How well do first-principles methods describe Na2Ba3Cr4F20 (P21/c)?

Volume: calculated: r2SCAN+U 14.04 Å³/atom | measured: 14.05 Å³/atom (diffraction)